First-principles data

SrMnRuO5 (space group C2, #5) | r2SCAN | bulk modulus K: 87 GPa
B22C7 (space group P1, #1) | r2SCAN | bulk modulus K: 255 GPa
Ti10FeSb5 (space group I422, #97) | r2SCAN | bulk modulus K: 125 GPa
BiMnO3 (space group R3, #146) | r2SCAN+U | bulk modulus K: 113 GPa
cubic AgNbO3 | r2SCAN | bulk modulus K: 213 GPa
LiAlCr4O6 (space group C222, #21) | r2SCAN+U | bulk modulus K: 138 GPa
CrSi2 (space group I4/mmm, #139) | PBEsol | bulk modulus K: 211 GPa [expt.: CrSi2 (P6222): bulk modulus = 172 GPa (single crystal)]
ordered Mg0.25Zn0.75O (space group I-42m, #121) | r2SCAN | bulk modulus K: 143 GPa